Computed values

Calculations on SnHfO4 (tin hafnium oxide) (Pmmm) with GGA-PBEsol yield a calculated minimum direct band gap of 1.980 eV.

Calculations on CdZrSeO6 (P312) with LDA yield a calculated minimum direct band gap of 1.177 eV.

Calculations on KLi2F3 (Immm) (-0.8% biaxial strain in the (010) plane) with LDA yield a calculated minimum direct band gap of 6.955 eV.

With MGGAC, we obtain for CdHgSe2 (I-42d) a calculated minimum direct band gap of 0.957 eV.

With SCAN, we obtain for Sr2PdH4 (I4/mmm) a calculated minimum direct band gap of 1.473 eV.

With GFN1-xTB (tight binding), we obtain for SiN2 (Pa-3) (+2% uniaxial strain along [111], other dimensions held) a calculated minimum direct band gap of 6.844 eV.

With r²SCAN, we obtain for AcLuS3 (Cmcm) (on the lattice of AcLuSe3) a calculated minimum direct band gap of 2.011 eV.

With r²SCAN, we obtain for Cs2TeO4 (I-42m) (with the lattice vectors of Rb2TeO4) a calculated minimum direct band gap of 3.867 eV.

With HSE, we obtain for ordered Ga0.6Al0.4P0.8As0.2 (R3m) a calculated minimum direct band gap of 2.427 eV and a hole eff. mass (directional harmonic avg.) of 0.287 m_e.

With GGA-PBEsol, we obtain for In2Al2NP3 (Pmm2) (uniaxial [010] strain of +3%) a calculated minimum direct band gap of 0.240 eV.

With r²SCAN, we obtain for Li3LaAs2 (lithium lanthanum arsenide) (P-3m1) a calculated minimum direct band gap of 1.202 eV.

With HISS+SOC, we obtain for Cu2ZrSe3 (copper zirconium selenide) (C2/m) a calculated minimum direct band gap of 1.593 eV.

With GW (G₀W₀@HSE06), we obtain for Al2Se5 (aluminum selenide) (I4/m) a calculated minimum direct band gap of 2.985 eV.

Calculations on PtCl2Br2 (P2/m) with rVV10 yield a calculated minimum direct band gap of 0.659 eV.

Calculations on rhombohedral Al4C3 (R-3m) ((11-20) plane strained biaxially by +1.5%) with DD-r2SCANH yield a calculated minimum direct band gap of 3.041 eV.

Calculations on HfZr2SiO8 (I-42m) (external pressure of 10 GPa) with CAM-B3LYP yield a calculated minimum direct band gap of 9.611 eV.

With LAK, we obtain for Al2O3 (R-3) a calculated minimum direct band gap of 7.092 eV. Measurements on Al2O3 (α (sapphire), R-3c) find a band gap of 8.8 eV.

With r²SCAN, we obtain for Al2B3N5 (Imm2) ((001) plane strained biaxially by -2%) a calculated minimum direct band gap of 3.943 eV.

Calculations on Al4CO4 (Cmc21) with HSE yield a calculated minimum direct band gap of 5.354 eV.

With GGA-PBEsol, we obtain for Sn2TiO4 (tin titanium oxide) (P-3m1) a calculated minimum direct band gap of 2.066 eV. In the lab, Sn2TiO4 (P42/mbc) shows a band gap of 1.5 eV (powder, surface photovoltage spectroscopy).

With HSE, we obtain for YScF6 (yttrium scandium fluoride) (Fm-3m) a calculated minimum direct band gap of 9.355 eV.

Calculations on ordered AlAs0.4Sb0.6 (R3m) with HSE12s yield a calculated minimum direct band gap of 1.103 eV.

Calculations on Mg2HfO4 (magnesium hafnium oxide) (Imma) with HSE yield a calculated minimum direct band gap of 6.002 eV.

With r2SCAN+D3(BJ)-ATM, we obtain for KZrNO5 (C2/c) a calculated minimum direct band gap of 3.365 eV.

Calculations on NiO2 (nickel oxide) (P63mc) ((0001) plane strained biaxially by -0.75%) with r2SCAN+D3(BJ) yield a calculated minimum direct band gap of 1.604 eV.

With r2SCAN0, we obtain for Mg2Si2P3Sb (C2) a calculated minimum direct band gap of 2.415 eV.

With HSE, we obtain for Li2HgSnSeTe3 (Cm) (uniaxial [010] strain of +1.6%) a calculated minimum direct band gap of 1.186 eV, a strain energy Es of 1.079 meV atom⁻¹ and a σ (uniaxial, tension positive) of 0.693 GPa.

With B3PW91, we obtain for Ga2AlP2As (I-4m2) (external pressure of 3 GPa) a calculated minimum direct band gap of 2.723 eV.

With HSEsol, we obtain for Ba2BiTaO6 (C2/m) (+2% uniaxial strain along [001]) a calculated minimum direct band gap of 3.364 eV. In the lab, Ba2BiTaO6 (R-3) shows a band gap of 3.2 eV (film, 40 nm, optical absorption).

Calculations on B4PAsSb2 (R3m) (uniaxial [11-20] strain of +1%) with HSE yield a calculated minimum direct band gap of 1.902 eV, a strain energy Es of 1.265 meV atom⁻¹ and a σ (uniaxial, tension positive) of 2.632 GPa.

With HSE, we obtain for ordered KI0.25Cl0.25Br0.5 (I-4) ((001) plane strained biaxially by +2.25%) a calculated minimum direct band gap of 4.986 eV.

With HSE, we obtain for Ca3Li2Zn2P4 (calcium lithium zinc phosphide) (P-3m1) a calculated minimum direct band gap of 1.554 eV, a hole eff. mass (directional harmonic avg.) of 0.285 m_e, an arithmetic mean of the Voigt and Reuss shear moduli of 47.09 GPa, a Young's modulus (Voigt–Reuss–Hill average) of 112.4 GPa, a c11 of 138.3 GPa and a c12 of 30.53 GPa.